Crystal & Symmetry & Functional & Volume per atom [A^3/atom] & expt. \\
\hline
TaTi3 & Fm-3m & EAM (force field) & 17.8 & - \\
LuBiV$_{2}$O$_{8}$ & I$\bar{4}$ & DFT (PBEsol) & 11.9 & - \\
karrooite (MgTi2O5) & Cmcm & MACE-MPA-0 (machine-learned potential) & 11.7 & volume = 11.37 Å³/atom (diffraction) \\
In$_{6}$Se$_{3}$Te$_{2}$S & Cm & PBE+D3(BJ) & 30.9 & - \\
CsPbIBr$_{2}$ & P4/mmm & MACE-MPA-0 (machine-learned potential) & 46.4 & - \\
Mg$_{2}$Cd$_{2}$ZnHgO$_{6}$ & Cm & DFT (r2SCAN) & 14.0 & - \\
NbWS$_{4}$ & Cm & PBE+D3(BJ) & 17.8 & - \\
Cd2SSe & R-3m & DFT (PBE) & 22.2 & - \\
PtNi$_{4}$Al$_{5}$ & P4/mmm & PET-OMat-S (machine-learned potential) & 12.6 & - \\
CaCo2P2 & I4/mmm & SevenNet-l3i5 (machine-learned potential) & 14.3 & - \\
ordered TiSe$_{1.5}$Te$_{0.5}$ & P3m1 & DFT-LDA & 22.3 & - \\
WSSe & P$\bar{3}$m1 & PBE+D3(BJ) & 18.6 & - \\
A15 Nb$_{3}$Al & Pm$\bar{3}$n & r²SCAN+rVV10 & 17.5 & - \\
ordered Ga$_{0.4}$Al$_{0.6}$As$_{0.8}$Sb$_{0.2}$ & R3m & DFT (PBEsol) & 23.9 & - \\
ordered In$_{0.5}$Al$_{0.125}$Ga$_{0.375}$Sb & I$\bar{4}$m2 & DFT (PBEsol) & 31.6 & - \\
ordered Mg$_{0.5}$Cd$_{0.5}$S$_{0.5}$Se$_{0.5}$ & R3m & PET-MAD-S 1.6 (machine-learned potential) & 25.7 & - \\